DFT results

crystal & space group & case & observed & theory & result \\
\hline
Si$_{5}$C$_{3}$ & Pm & +2% uniaxial strain along [100] & - & r²SCAN & lattice constant a 5.850 Å; lattice constant b 3.163 Å; lattice constant c 5.895 Å; density 2.846 g/cm³; mean distance to the nearest neighbour 1.848 Å; shortest distance from Si to its first shell of neighbours 1.848 Å \\
LiGaGe & P6$_{3}$mc & - & a = 4.17, c = 6.78 Å (hexagonal, X-ray diffraction), density 4.84 g/cm³ (hexagonal, from lattice constants) & PBEsol & lattice constant a 4.196 Å; lattice constant c 6.769 Å; density 4.804 g/cm³; mean distance to the nearest neighbour 2.606 Å; shortest distance from Ga to its first shell of neighbours 2.542 Å; longest distance from Ga to its first shell of neighbours 2.772 Å \\
CuMnAs2O7 & C2 & - & - & PBE+U & lattice constant a 6.994 Å; lattice constant b 8.672 Å; lattice constant c 4.919 Å; β of the conventional cell 107.0 ° \\
α-Sn & Fd-3m & at 0.5 GPa & Sn (grey tin, Fd-3m) at ambient pressure: density 5.75 g/cm³ (293 K); Sn (α, diamond, Fd-3m) at ambient pressure: a = 6.489 Å (below 13 C) & r²SCAN & lattice constant a 6.544 Å; density 5.628 g/cm³; mean distance to the nearest neighbour 2.833 Å; shortest distance from Sn to its first shell of neighbours 2.833 Å; longest distance from Sn to its first shell of neighbours 2.833 Å; change in volume -1.112 % \\
TaSi2C3 & Imm2 & - & - & rev-vdW-DF2 & lattice constant a 2.786 Å; lattice constant b 3.088 Å; lattice constant c 16.13 Å; density 6.536 g/cm³; mean distance to the nearest neighbour 1.822 Å; shortest distance from C to its first shell of neighbours 1.632 Å \\
SrFe$_{2}$P$_{4}$O$_{14}$ & P$\bar{1}$ & no spin & SrFe2P4O14 (P-1): a = 4.795, b = 7.108, c = 7.83 Å (diffraction, on the paper's own axes) & PBEsol & lattice constant a 4.692 Å; lattice constant b 6.954 Å; lattice constant c 7.553 Å; density 3.841 g/cm³; mean distance to the nearest neighbour 1.611 Å \\
ZrTaCN & R3m & +3% biaxial strain in the (0001) plane & - & PBE & lattice constant a 3.305 Å; lattice constant c 15.48 Å; density 10.15 g/cm³; mean distance to the nearest neighbour 2.274 Å; shortest distance from Zr to its first shell of neighbours 2.323 Å; longest distance from Zr to its first shell of neighbours 2.360 Å \\
GaAl$_{6}$N$_{7}$ & R3m & -3% biaxial strain in the (0001) plane & - & PBEsol & lattice constant a 3.014 Å; lattice constant c 53.91 Å; density 3.871 g/cm³; mean distance to the nearest neighbour 1.866 Å; shortest distance from Ga to its first shell of neighbours 1.892 Å; longest distance from Ga to its first shell of neighbours 1.940 Å \\
CuS$_{2}$ & Pnnm & - & CuS2 (pyrite type, Pa-3): density 4.24 g/cm³ & PBE & lattice constant a 4.719 Å; lattice constant b 5.860 Å; lattice constant c 3.628 Å; density 4.226 g/cm³; mean distance to the nearest neighbour 2.176 Å; shortest distance from S to its first shell of neighbours 2.034 Å \\
GeSi$_{4}$C$_{5}$ & R3m & - & - & PBE & lattice constant a 3.126 Å; lattice constant c 38.37 Å; density 3.758 g/cm³; mean distance to the nearest neighbour 1.902 Å \\
Si$_{2}$GeO$_{6}$ & C2 & - & - & PBE & lattice constant a 8.808 Å; lattice constant b 5.005 Å; lattice constant c 5.575 Å; density 3.038 g/cm³; mean distance to the nearest neighbour 1.645 Å; β of the conventional cell 90.68 ° \\
tetragonal MoB & - & - & a = 3.12, c = 17 Å (Bg), density 8.77 g/cm³ (α, tetragonal, theoretical density) & PBEsol & lattice constant a 3.104 Å; lattice constant c 16.90 Å; density 8.711 g/cm³; mean distance to the nearest neighbour 2.084 Å; shortest distance from Mo to its first shell of neighbours 2.303 Å; longest distance from Mo to its first shell of neighbours 2.493 Å \\
Mo3VS8 & P-6m2 & - & - & PBE+D3(BJ) & lattice constant a 3.148 Å; lattice constant c 23.86 Å; density 4.828 g/cm³; mean distance to the nearest neighbour 2.386 Å \\
YScInN3 & P3m1 & -3% biaxial strain in the (0001) plane & - & PBE & lattice constant a 3.255 Å; lattice constant c 8.169 Å; density 6.441 g/cm³; mean distance to the nearest neighbour 2.295 Å; shortest distance from In to its first shell of neighbours 2.318 Å; longest distance from In to its first shell of neighbours 2.348 Å \\
LiZrNbAg & Pmm2 & +1% biaxial strain in the (100) plane & - & PBE & lattice constant a 2.756 Å; lattice constant b 4.496 Å; lattice constant c 11.97 Å; density 6.694 g/cm³; mean distance to the nearest neighbour 2.696 Å; shortest distance from Li to its first shell of neighbours 2.626 Å \\
Sc3GaO6 & R3 & at 10 GPa & - & PBEsol & lattice constant a 5.196 Å; lattice constant c 14.26 Å; density 4.490 g/cm³; mean distance to the nearest neighbour 1.958 Å; shortest distance from O to its first shell of neighbours 1.887 Å; longest distance from O to its first shell of neighbours 2.247 Å \\